First-principles data

crystal & space group & system & theory & remark & result & lab value \\
\hline
ZnSnSSe & P4/mmm, #123 & - & PET-MAD-S 1.6 (machine-learned potential) & - & volume 22 Å³/atom & - \\
niobium silicide Nb5Si3 & P63/mcm, #193 & -2% biaxial strain in the (11-20) plane & DFT (PBEsol) & - & volume 16 Å³/atom & unstrained Nb5Si3 (I4/mcm): volume = 16.03 Å³/atom (diffraction) \\
aluminum nitride AlN & - & +3.6% biaxial strain in the (0001) plane & GW (G0W0 from PBE) & - & calculated smallest direct gap 5.015 eV & unstrained AlN (adamantine, P63mc): band gap = 6.2 eV (300 K) \\
galena (PbS) & Fm-3m & - & PET-OMat-S (machine-learned potential) & without LO-TO splitting & highest zone-center phonon frequency 41 cm-1 & highest zone-centre phonon = 65.04 cm⁻¹ (300 K, zone-centre TO phonon) \\
zinc telluride ZnTe & - & +1% biaxial strain in the (111) plane & DFT (PBE) & - & lattice constant a 6.210 Å; density 5.353 g/cm³; mean distance to the nearest neighbour 2.678 Å; shortest distance from Zn to its first shell of neighbours 2.678 Å; longest distance from Zn to its first shell of neighbours 2.693 Å; strain normal to the (111) plane -0.571 % & unstrained ZnTe (cubic, F-43m): a = 6.103 Å; unstrained ZnTe (zincblende, F-43m): density = 5.7 g/cm³ \\
aluminum phosphide AlP & P63mc, #186 & on the lattice of AlAs & DFT (PBEsol) & without LO-TO splitting & highest zone-center phonon frequency 378 cm-1 & - \\
RbAu4In6 intermetallic & P-6m2, #187 & - & SCAN & - & density of states within about 0.4 eV of the Fermi level 0.311 states/eV per atom & - \\
molybdenum titanium sulfide MoTiS4 & Cmmm, #65 & on the lattice of MoZrS4 & DFT (r2SCAN) & - & density of states within about 0.2 eV of the Fermi level 0.814 states/eV per atom & - \\
PdNi3Ge2Si2 & Pm, #6 & +1% biaxial strain in the (001) plane & DFT (PBE) & - & longest distance from Ge to its first shell of neighbours 2.798 Å; strain normal to the (001) plane -1.203 % & - \\
magnesium oxide MgO & - & - & DFT (r2SCAN) & - & mean electron effective mass 0.36 m_e & - \\
barium lead niobium oxide BaPbNb2O6 & P4/mmm, #123 & - & DFT (PBE) & - & bulk modulus 173 GPa & - \\
Pt2NBr & P-4m2, #115 & - & PET-OMAD-S (machine-learned potential) & - & volume 16 Å³/atom & - \\
gold indium antimonide Au4InSb & C2, #5 & - & DFT (PBE) & - & density of states within about 0.2 eV of the Fermi level 0.408 states/eV per atom & - \\
C40 WSi2 & - & - & DFT (PBEsol) & - & formation energy -0.4 eV/atom & WSi2 (C11 tetragonal, I4/mmm): formation enthalpy = -22 kcal/mol \\
Ge2AsP & - & sheet, +3% biaxial strain in its plane & SevenNet-0 (machine-learned potential) & - & energy relative to the unstrained cell 8.569 meV/atom; mean in-plane stress, positive in tension 1.311 N/m & - \\
lanthanum gold cobalt antimonide La2AuCoSb4 & P-4m2, #115 & - & DFT-LDA & - & formation energy -0.7 eV/atom & - \\